- wurtzite GaN, at the r2SCAN geometry: DD-RSH-CAM with spin-orbit coupling calculated energy band gap 3.62 eV; vs measured: band gap 3.39 eV (wurtzite, 298 K)
- BaCuSF (P4/nmm): HSE06+D3 cell parameter a 4.044 Å, c-axis length 8.909 Å; vs measured: a = 4.123, c = 9.033 Å